Computed values

HfS4Se4Sn2Zr [P3m1, #156] was studied in rev-vdW-DF2, where its formation energy per atom equals -1.01 eV per atom.
Cd3B2Si3C2 [P-6m2] was studied in PET-OMAD-S (machine-learned potential), where its formation energy per atom equals 0.73 eV per atom.
Ag3H4LiNi2 [Amm2, #38] was studied in DFT (PBE) (remark: doubtful: it includes the strain energy of another functional's geometry), where its formation energy per atom equals 0.11 eV per atom.
Within DFT-LDA, CuSbSn8 [C222, #21] (remark: doubtful: it includes the strain energy of another functional's geometry) is found to have a formation energy per atom of 0.05 eV per atom.
Within DFT (PBE), ordered InP0.5Sb0.5 [P3m1, #156] is found to have a formation energy per atom of -0.11 eV per atom.
Th2BiPTe2 [P-4m2] was studied in PBEsol+SOC (remark: doubtful: it includes the strain energy of another functional's geometry), where its formation energy per atom equals -0.98 eV per atom.
Within r2SCAN meta-GGA, ordered Sn0.25Si0.75O2 [C2/m, #12] (Cm configuration) is found to have a formation energy per atom of -2.55 eV per atom.
Within vdW-DF-cx, KLaZr2O6 [I-42m] (remark: doubtful: it includes the strain energy of another functional's geometry) is found to have a formation energy per atom of -3.45 eV per atom.
Within PET-OMat-S (machine-learned potential), HfNbTe4 [P2/m, #10] (remark: doubtful: it includes the strain energy of another functional's geometry) is found to have a formation energy per atom of -0.61 eV per atom.
ordered MoS0.5Te1.5 [P3m1, #156] was studied in MACE-MPA-0 (machine-learned potential) (remark: doubtful: it includes the strain energy of another functional's geometry), where its formation energy per atom equals -0.38 eV per atom.
AgW4 [I4/m, #87] was studied in DFT (PBEsol) (remark: doubtful: it includes the strain energy of another functional's geometry), where its formation energy per atom equals 0.48 eV per atom.
AlAs6GaIn4 [Cm, #8] was studied in DFT (PBEsol), where its formation energy per atom equals -0.24 eV per atom.
A sheet of InSe was studied in r²SCAN+SOC, where its formation energy per atom equals -0.67 eV per atom.
Nb2O8TaTi [Cm, #8] was studied in DFT (PBEsol), where its formation energy per atom equals -2.74 eV per atom.
LaSbTe3 [P21/m] was studied in DFT (PBE), where its formation energy per atom equals -0.74 eV per atom.
Within PBE+U, Fe3Ni4O12Y [Im-3, #204] is found to have a formation energy per atom of -1.51 eV per atom.
Within DFT (PBE), GeSiTaZr [Pmm2, #25] is found to have a formation energy per atom of -0.34 eV per atom.
AgCu2MoTi [I4mm, #107] was studied in r2SCAN meta-GGA, where its formation energy per atom equals 0.19 eV per atom.
GaIn3P3Sb [Pmm2, #25] was studied in MACE-MPA-0 (machine-learned potential), where its formation energy per atom equals -0.20 eV per atom.
Within DFT (PBEsol), CNNbTi [P4/mmm, #123] is found to have a formation energy per atom of -1.24 eV per atom.
In experiments on MgPt (P213), the formation enthalpy is -157 kJ/mol (give or take 0.022, at 298 K, by solution calorimetry). Within DFT (PBEsol), MgPt [Pm-3m] is found to have a formation energy per atom of -0.78 eV per atom.
MnFePtNi [Pmm2] was studied in DFT-LDA (remark: doubtful: it includes the strain energy of another functional's geometry), where its formation energy per atom equals 0.04 eV per atom.
MoW2Zr [P2/m, #10] was studied in DFT (PBE), where its formation energy per atom equals 0.07 eV per atom.
Within DFT-LDA, zinc-blende Si0.5Ge0.5 is found to have a formation energy per atom of 0.02 eV per atom.